First-principles data

1. LiZnAuSn [F4̄3m, cubic], at 3 GPa: PBEsol volume 16.6 Å³/atom
2. LiBaGaF6 [P-31c]: PBE volume 15.3 Å³/atom
3. InGaAs₂ [P3m1, trigonal], at 4 GPa: PET-MAD-S 1.6 (machine-learned potential) volume 24.2 Å³/atom
4. C54 TiSi₂, +2.4% uniaxial strain along [100]: PET-OMAD-S (machine-learned potential) volume 14.0 Å³/atom; vs measured: unstrained TiSi2 (Fddd): volume = 14.14 Å³/atom (diffraction)
5. CdHgSTe [P3m1, trigonal], -1% biaxial strain in the (0001) plane: SevenNet-l3i5 (machine-learned potential) volume 31.1 Å³/atom
6. BaSrTi₂O₆ [P4/mmm, tetragonal], P4/mmm order with 33% unlike pairs: PET-OMat-S (machine-learned potential) volume 12.7 Å³/atom
7. Zr₂CN [P4/mmm, tetragonal]: PET-OMAD-S (machine-learned potential) volume 12.2 Å³/atom
8. Si₃Sn [P4̄m2, tetragonal], -0.8% biaxial strain in the (001) plane: PBE volume 23.7 Å³/atom